Calculated properties

Formula, Symmetry, System, Method, Remark, Result, expt.
Lu2AsBi, P4/nmm, -, SOGGA11, -, ΔH_f -0.9 eV per atom, -
CaRhCl6, "R-3, #148", -, SevenNet-l3i5 (machine-learned potential), -, lowest optical phonon frequency at Γ (imaginary shown as negative) 79.93 cm⁻¹, -
RhPt5Ru4, "P4/mmm, #123", fixed RhPt5Cu4 cell, HSE06 hybrid DFT, doubtful, N(E) within ~0.2 eV of E_F 0.910 states/eV per atom, -
PoBiBr, "P3m1, #156", [11-20] axis strained uniaxially by +2%, PET-MAD-S 1.6+D3(BJ) (machine-learned potential), -, V/N 35 Å³/atom, -
Li2RhGa, F-43m, -2.4% biaxial strain in the (001) plane, DFT (PBEsol), -, N(E) within ~0.2 eV of E_F 0.327 states/eV per atom; Fermi-surface average of v_F 7.638 10⁵ m/s; mean in-plane stress (negative in compression) -2.103 GPa, -
ScBr2I, C2/m, "+2.4% biaxial strain in the (001) plane, other dimensions held", DFT-LDA, doubtful, electron effective mass 1.76 m₀, -
Co2FeGa, Fm-3m, -, HSEsol, -, computed band gap 0.0 eV, "band gap 0 eV (metallic, no gap)"
C26H12F2N2O4, P21/c, at 0.5 GPa, HSE06+D3, -, first-shell H bond distance (max.) 1.083 angstrom; relative volume change -4.422 %, -
Ba2CdS3, "Pnma, #62", applied [100]–[001] shear of +1.8%, PET-MAD-S 1.6 (machine-learned potential), -, strain energy 0.725 meV/atom; shear stress σ_s 0.450 GPa, -
ZrMo2S8, "P-3m1, #164", -, rev-vdW-DF2, -, hole effective mass (harmonic mean over directions) 0.668 m₀, -
Mg2CdSn3O6, "Cm, #8", applied [100]–[010] shear of +4.5%, HSE06+D3, -, electron effective mass 0.29 m₀, -
BaSrO4, "C2/m, #12", at 8 GPa, sX-LDA, -, energy at which optical absorption first reaches 10 per micrometre 7.715 eV; reflectance at 589 nm 9.523 %; index of refraction n for 589 nm light 1.893; absorption index k at 589 nm 0.000; index of refraction n for 193 nm light 2.115; absorption index k at 193 nm 0.034, -